Computed values

crystal; symmetry; case; method; remark; result; observed
Sr6AsP2At3; C2/c, monoclinic; -; HSE06; -; formation energy per atom -1.64 eV atom⁻¹; -
CSe2; Pbcn; -; r2SCAN+D3(BJ); -; calculated minimum direct energy gap 2.356 eV; -
BaCaCu2As2; P-3m1, trigonal; -; PET-OMAD-S (machine-learned potential); -; min. optical phonon freq. at Γ (imag. as negative) 78.09 cm-1; -
MnFe4Co3; Pmm2; -; PBEsol; doubtful; V/N 10.1 Å³ per atom; -
Fe5PtPdNi3; Amm2, orthorhombic; -; PBEsol+DMFT; -; "largest long-lived d-shell local moment in the paramagnetic state 2.440 μ_B; highest instantaneous on-site magnetic moment of the d electrons 2.698 μ_B"; -
CsErSe2; R-3m, rhombohedral; fixed CsErS2 cell; HSE06; -; net spin moment 0.75 μB/atom; -
Pb4CdS3Se2; I4/mmm, tetragonal; under uniaxial strain of +1.2% in the [001] direction; evGW0@r2SCAN; -; calculated band gap 1.00 eV; -
Ti2CoNiSi2; R3m, rhombohedral; -; vdW-DF-cx; -; mean density of states in a window of roughly ±0.2 eV centred on EF 0.684 states/eV per atom; -
Ca6Y2O; Fm-3m, cubic; -; PET-OMat-S (machine-learned potential); without LO-TO splitting; highest optical phonon frequency at Γ 219 cm-1; -
Nb2Pd7; C2/m, monoclinic; -; PET-OMat-S (machine-learned potential); without LO-TO splitting; highest optical phonon frequency at Γ 347 cm-1; -
Na4SnP2; R-3m, rhombohedral; -; PBEsol; -; mean density of states in a window of roughly ±0.2 eV centred on EF 0.426 states/eV per atom; -
PtNi4Al5; P4/m, tetragonal; -; EAM (force field); doubtful: it relaxed to a cell whose proportions differ from the given one's by over 8%; V/N 13.7 Å³ per atom; -
gamma-Ti3O5; C2/c; +4.5% shear strain between [010] and [100]; GFN1-xTB (tight binding); -; calculated band gap 0.00 eV; unstrained Ti3O5 (C2/m): band gap = 0.14 eV
C7H3IN4; P2_1, monoclinic; P = 3 GPa; PET-OMAD-S+D3(BJ) (machine-learned potential); -; min. optical phonon freq. at Γ (imag. as negative) -91.82 cm-1; -
MnFe11Pt2Pd2; Amm2, orthorhombic; biaxial ε∥ = -2.4%, (100) plane; PBEsol; -; "a 3.928 Å; lattice parameter b 14.56 Å; unit cell dimension c 6.861 Å; volumetric mass density 10.77 g/cm3; mean distance to the closest neighbouring atom 2.480 Å; shortest Pd nearest-neighbour distance 2.490 Å"; -
Mg2Cd3S4Se; Imm2; on the lattice of Mg2Zn3S4Se; PBEsol; -; calculated minimum direct energy gap 1.990 eV; -